Computed values

Calculations on CrTi$_2$Zr$_2$N$_5$ in Cm (120° spin-spiral state) with DFT (PBEsol) yield a maximum site-projected spin moment of 1.845 μ_B, a total energy with respect to the solution started from parallel spins of 129.8 meV per Cr atom and a DOS near E$_F$ (about ±0.4 eV) of 0.421 states/eV per atom. With HSEsol, we obtain for ordered Sr$_{0.5}$Ca$_{0.5}$PdIn$_2$Si in C2 a calculated E$_g$ of 0.00 eV. With DFT (r2SCAN), we obtain for beta-TaLi$_3$O$_4$ a conduction-band effective mass of 1.61 m0. With DFT (PBEsol), we obtain for RbCaH3 in Pm-3m (+1.6% biaxial strain in the (001) plane) (remark: doubtful) a hole effective mass (harmonic mean over directions) of 1.406 m0. Calculations on ordered Sr$_{0.25}$Ca$_{0.75}$Au in P3m1 with DFT (PBEsol) yield a cell volume per atom of 29.1 Å3/atom. With PET-OMat-S+D3(BJ) (machine-learned potential), we obtain for ZnSr$_3$S$_4$ in P4/mmm a cell volume per atom of 24.6 Å3/atom. Calculations on Ta3Cr2 in I4/mmm (+3.6% biaxial strain in the (001) plane, other dimensions held) with DFT (PBEsol) yield a DOS near E$_F$ (about ±0.2 eV) of 1.210 states/eV per atom, an energy relative to the unstrained structure of 57.50 meV atom⁻¹ and a mean in-plane stress σ$_∥$ (positive = tensile) of 15.80 GPa. With DFT (PBEsol), we obtain for Cs$_3$Cl$_2$Br in P-6m2 (uniaxial strain ∥ [0001]: -0.8%) (remark: doubtful) a hole effective mass (harmonic mean over directions) of 4.212 m0. With vdW-DF3-opt1, we obtain for PbS in I4/mmm a cell volume per atom of 26.1 Å3/atom. When PbS (Fm-3m) is measured, the volume is 25.91 Å³/atom (150 K, diffraction). Calculations on Sn3Si2GeN8 in Cm (at 10 GPa) with vdW-DF-cx yield a hole effective mass (harmonic mean over directions) of 0.700 m0. With DFT (r2SCAN), we obtain for InPd$_6$Cr in P4/mmm (uniaxial strain ∥ [100]: +1%) a DOS near E$_F$ (about ±0.4 eV) of 0.818 states/eV per atom and a maximum site-projected spin moment of 3.390 μ_B. With DFT (PBEsol), we obtain for LiAuF2 in R-3m a heat of formation of -1.84 eV per atom. Calculations on LiNaBi2Te4 in Imma (Imma order with 62% unlike pairs) with SOGGA yield a calculated E$_g$ of 0.00 eV. With DFT (PBEsol), we obtain for CoTiSi in F-43m a lowest optical phonon frequency at Γ (imaginary shown as negative) of 213.5 1/cm. With hybrid DFT (HSE06), we obtain for RbAuSe in Cmcm (+2% biaxial strain in the (001) plane) a calculated E$_g$ of 2.66 eV. Calculations on CaIrSiSn in Cmc2$_1$ (at 2 gigapascals) with DFT (PBEsol) yield a DOS near E$_F$ (about ±0.2 eV) of 0.308 states/eV per atom. Calculations on NaAg3HfTe4 in P-43m (+2.4% uniaxial strain along [001], other dimensions held) with hybrid DFT (HSE06) yield a calculated E$_g$ of 2.33 eV. Calculations on PtCoAs in P4/nmm (in the CoNiAs lattice) with PBEsol+DMFT yield a calculated E$_g$ of 0.00 eV. With PET-OMat-S (machine-learned potential), we obtain for Au$_2$AgPd$_4$ in C2/m an arithmetic mean of the Voigt and Reuss shear moduli of 35.29 GPa, a Young's modulus (Voigt–Reuss–Hill average) of 97.80 GPa, a highest Gamma-point phonon wavenumber of the calculated cell of 188.4 1/cm, a ΔE vs. C2/c order of 0.220 meV atom⁻¹, a Poisson's ratio ν$_H$ in the Hill approximation of 0.386 and a polycrystalline P-wave velocity of 3.754 km s⁻¹. With PET-OMAD-S (machine-learned potential), we obtain for SnCu$_2$S$_2$Te in Imm2 an arithmetic mean of the Voigt and Reuss shear moduli of 23.75 GPa, a Young's modulus (Voigt–Reuss–Hill average) of 63.52 GPa, a Poisson's ratio ν$_H$ in the Hill approximation of 0.337, a polycrystalline P-wave velocity of 4.183 km s⁻¹, a polycrystalline transverse sound velocity of 2.074 km s⁻¹ and a Debye characteristic temperature from elastic data of 247.6 K. Calculations on ZrCoGe in Pnma with DFT (r2SCAN) yield a calculated E$_g$ of 0.00 eV. Calculations on Si$_2$H$_4$O$_2$SSe in Pc (at 3 gigapascals) with r²SCAN+D3(BJ) (remark: doubtful) yield a conduction-band effective mass of 1.89 m0. Calculations on BiAg$_3$Ca$_3$P$_2$ in P-6 with DFT (PBEsol) yield a lowest optical phonon frequency at Γ (imaginary shown as negative) of 62.58 1/cm. With DFT (PBEsol), we obtain for MnHfSb in P4/nmm a DOS near E$_F$ (about ±0.2 eV) of 0.630 states/eV per atom.